First-principles data

When trigonal W<sub>2</sub>S<sub>3</sub>Te (space group P3m1) (+2% uniaxial strain along [11-20], other dimensions held) is calculated with rVV10, the computed smallest direct gap is 0.742 eV.

We ran OFR2 on Mg5S2Te3 (space group I-4m2) (+1.8% shear strain between [110] and [001]) and found that its computed smallest direct gap is 2.608 eV.

We ran hybrid DFT (HSE06) on Sr2SiO4 (space group I4/mmm) and found that its computed smallest direct gap is 6.251 eV.

When triclinic LiNa<sub>3</sub>H<sub>4</sub>Te<sub>4</sub> (space group P1) is calculated with DFT (PBEsol), the computed smallest direct gap is 2.342 eV.

When cubic PdRb<sub>2</sub>H<sub>6</sub> (space group Fm-3m) is calculated with DFT (PBEsol), the computed smallest direct gap is 3.416 eV.

We ran hybrid DFT (HSE06) on Ba3SSe2 (space group Immm) and found that its computed smallest direct gap is 3.100 eV.

Experimentally, SnS2 (CdI2 type, P-3m1) has a smallest direct gap of 2.88 eV (single crystal, forbidden direct transitions, optical absorption). When cubic SnS<sub>2</sub> (space group Fd-3m) is calculated with HISS, the computed smallest direct gap is 2.561 eV.

We ran hybrid DFT (HSE06) on tetragonal K<sub>2</sub>RbLiOI<sub>2</sub> (space group I4mm) and found that its computed smallest direct gap is 3.014 eV.

When MgZn2In2O6 (space group R3m) is calculated with hybrid DFT (HSE06), the computed smallest direct gap is 2.717 eV.

When Pb5Se4Te (space group C2/m) (+1.5% uniaxial strain along [001]) is calculated with DFT (PBEsol), the computed smallest direct gap is 0.288 eV.

When BFCl2 (space group Cmcm) (at 1.5 GPa) is calculated with r²SCAN+D3(BJ), the computed smallest direct gap is 5.665 eV.

We ran TASK on tetragonal GaInB<sub>2</sub>N<sub>4</sub> (space group I-42m) (-0.8% uniaxial strain along [001]) and found that its computed smallest direct gap is 2.891 eV.

When monoclinic NaSbTi<sub>2</sub>O<sub>6</sub> (space group C2/m) is calculated with hybrid DFT (HSE06), the computed smallest direct gap is 3.149 eV.

When trigonal Hg<sub>6</sub>S<sub>5</sub>Se (space group P31m) is calculated with HSE12, the computed smallest direct gap is 0.672 eV.

When tetragonal HgNa<sub>2</sub>O<sub>2</sub> (space group I4/mmm) (-1.5% uniaxial strain along [100], other dimensions held) is calculated with B3LYP, the computed smallest direct gap is 3.384 eV.

When rhombohedral TeSeO<sub>6</sub> (space group R-3) (-1.2% uniaxial strain along [0001]) is calculated with hybrid DFT (HSE06), the computed smallest direct gap is 2.751 eV.

We ran DFT (PBEsol) on half-Heusler IrTiAs (-1% biaxial strain in the (001) plane) and found that its computed smallest direct gap is 0.887 eV.

We ran revM11 on tetragonal InMgBr<sub>2</sub>Cl (space group P4/mmm) (+3% uniaxial strain along [110], other dimensions held) (remark: doubtful: the run may have ended in a false, metastable or unconverged electronic or spin state) and found that its computed smallest direct gap is 8.255 eV.

When rhombohedral RhYH<sub>6</sub> (space group R-3m) is calculated with DFT (PBEsol), the computed smallest direct gap is 1.845 eV.

We ran hybrid DFT (HSE06) on rhombohedral GaInMgO<sub>4</sub> (space group R3m) and found that its computed smallest direct gap is 3.880 eV.

When AlSCl (space group C2/m) is calculated with DD-r²SCANH, the computed smallest direct gap is 6.306 eV.

When rhombohedral Li<sub>3</sub>Cs<sub>3</sub>P<sub>2</sub> (space group R-3m) is calculated with evGW@r²SCAN, the computed smallest direct gap is 3.134 eV.

We ran HISS on rhombohedral SrBaSbI (space group R3m) and found that its computed smallest direct gap is 2.045 eV, its hole mass (harmonic mean over directions) is 0.647 m_e, its shear modulus (Hill average) is 12.94 GPa, its Young's modulus (Hill average) is 32.56 GPa, its elastic constant C11 is 44.58 GPa and its elastic constant C12 is 14.78 GPa.

We ran MN12-SX on tetragonal PtCs<sub>2</sub>F<sub>4</sub>Cl<sub>2</sub> (space group I4/mmm) (+1% uniaxial strain along [001]) and found that its computed smallest direct gap is 3.852 eV.

When SrPb3Se4 (space group Cmmm) is calculated with optB88-vdW, the computed smallest direct gap is 0.831 eV.

When LiSrAs (space group P4/nmm) is calculated with SOGGA, the computed smallest direct gap is 0.639 eV.

When YSc3O8 (space group Cm) (+1.6% biaxial strain in the (010) plane, other dimensions held) is calculated with WC, the computed smallest direct gap is 3.321 eV.

When rhombohedral Ba<sub>2</sub>NF (space group R-3m) (+2.4% biaxial strain in the (0001) plane) is calculated with hybrid DFT (HSE06), the computed smallest direct gap is 1.820 eV.

Experiment gives BN (hexagonal (h-BN), P63/mmc) a smallest direct gap of 6.45 eV (film, doped, 300 K, photocurrent excitation spectroscopy). We ran GFN1-xTB (tight binding) on r-BN (space group R3m) (+2% biaxial strain in the (0001) plane, other dimensions held) and found that its computed smallest direct gap is 3.892 eV.

When tetragonal GaIn<sub>2</sub>N<sub>3</sub> (space group I-4m2) is calculated with HSEsol, the computed smallest direct gap is 0.970 eV.

When tetragonal ScCuCl<sub>4</sub> (space group I-4) is calculated with DSH, the computed smallest direct gap is 6.608 eV.

We ran DFT-LDA on rhombohedral Hg<sub>3</sub>BeTeS<sub>3</sub> (space group R3m) (-2.4% uniaxial strain along [1-100]) and found that its computed smallest direct gap is 0.431 eV.